| Formula | Space group | System | Theory | Result | measured |
|---|---|---|---|---|---|
| Au1 Sb1 Y1 | F-43m | - | r²SCAN | average volume per atom 25.9 Å^3/atom | - |
| Cr1 O5 P1 V1 | C2/c | - | GGA-PBE | E_f -2.06 eV/atom | - |
| BaNi2P4 | Immm | - | r²SCAN | average volume per atom 17.6 Å^3/atom | - |
| Bi3 Cl1 O4 | C2/c | - | r²SCAN+rVV10 | volumetric mass density 8.14 g/cm3; E_hull (compound itself excluded from the hull) 11 meV/atom; cohesive energy 3.95 eV/atom | - |
| CrF3 | R-3c | - | HSE06 | average volume per atom 12.5 Å^3/atom | - |
| As1 Hf1 | Fm-3m | - | r²SCAN | total magnetic moment per atom 0.00 μB per atom | - |
| H4 Lu1 Na1 O8 Si2 | P1 | - | r²SCAN+rVV10 | volumetric mass density 4.41 g/cm3; E_hull (compound itself excluded from the hull) 32 meV/atom | - |
| Hg1 O1 Tl1 | C2/m | - | r²SCAN+rVV10 | shear elastic modulus 11 GPa; E 29 GPa | - |
| Ca1 Ir1 Sn3 | P3121 | - | GGA-PBE | average volume per atom 24.5 Å^3/atom | - |
| K2 Ni3 Se4 | Fddd | - | HSE06 | calculated smallest direct gap 1.86 eV | - |
| Ag2 Hg1 S4 Sn1 | Pmn21 | - | r²SCAN+rVV10 | volumetric mass density 5.67 g/cm3; E_hull (compound itself excluded from the hull) 17 meV/atom; cohesive energy 3.15 eV/atom | Ag2 Hg1 S4 Sn1 (orthorhombic): density 5.774 g/cm³ (calculated from lattice parameters, X-ray) |
| O1 Ra1 Te2 Ti2 | P4/mmm | double counting: fixed, kelvin: 600 | PBEsol+DMFT at 600 K with a fixed double counting | relative DMFT spectral weight of the magnetic ions at the poorer gap edge (taken as 0 for no gap or a gap set by a wide band) 0.0 % | - |
| B4 Os2 Re2 Y1 | P-4 | - | GGA-PBE | total magnetic moment per atom 0.00 μB per atom | - |
| Co3 Nb1 Pd4 | P4/mmm | - | r²SCAN | volumetric mass density 10.46 g/cm3; cohesive energy 4.71 eV/atom | - |
| Bi1 Pd1 | P21/c | - | r²SCAN | volumetric mass density 11.83 g/cm3; cohesive energy 3.38 eV/atom; total density of states (TDOS) at E_F 0.48 per eV per atom | Bi1 Pd1 (sobolevskite, P63/mmc): density 11.88 g/cm³ (X-ray density) |
| LiLuSe2 | P2/m | - | HSE06 | calculated smallest direct gap 2.13 eV; volumetric mass density 6.35 g/cm3; E_hull (compound itself excluded from the hull) 23 meV/atom | - |
| Br1 Cl1 K2 | Cmc21 | - | a learned potential, harmonic, on a structure that the potential relaxed and DFT didn't | wavenumber of the lowest-lying q = 0 optical phonon computed with an ML potential (negative for an unstable mode) 37 cm-1; highest zone-centre mode wavenumber from an ML force field neglecting LO/TO splitting 196 cm-1; MLIP-predicted frequency of the softest cell-doubling mode (negative for an unstable mode) 20 cm-1; largest imaginary phonon frequency from a machine-learning potential (given as negative, 0 if none) 0 cm-1; highest phonon wavenumber calculated with a machine-learning force field 202 cm-1; ⟨ω_ph⟩ (ML potential) 108 cm-1 | - |
| arsenic(V) fluoride | P63/mmc | - | r²SCAN | E_f -2.22 eV/atom | - |
| Cl4 Hg1 Li1 Rb1 | Ama2 | - | r²SCAN+rVV10 | E_f -1.62 eV/atom | - |
| cobalt(II) niobate | P42/mnm | - | r²SCAN+U | average volume per atom 11.5 Å^3/atom | CoNb2O6 (Pbcn): volume 11.32 Å³/atom (diffraction) |
| Ba1 Bi1 Hg1 Rb1 | F-43m | - | r²SCAN | volumetric mass density 6.71 g/cm3; E_hull (compound itself excluded from the hull) 8 meV/atom; cohesive energy 2.11 eV/atom | - |
| beta-cadmium(II) oxalate | - | - | r²SCAN | total magnetic moment per atom 0.00 μB per atom | - |
| Cd1 Cu1 P1 S4 | I-4 | - | r²SCAN | total magnetic moment per atom 0.00 μB per atom | - |
| Se1 Te1 V1 | P21/m | double counting: fixed, kelvin: 600 | PBEsol+DMFT at 600 K with a fixed double counting, paramagnetic | DMFT gap in the paramagnetic phase 0.0 eV; DMFT quasiparticle mass enhancement m*/m_b 2.3; coefficient of the T-linear electronic heat capacity per formula unit in DMFT 20.5 mJ/(mol K²); maximum single-axis long-lived local moment of the paramagnetic phase from DMFT 1.1 μB; largest DMFT instantaneous on-site magnetic moment (z component) 2.10 μB | - |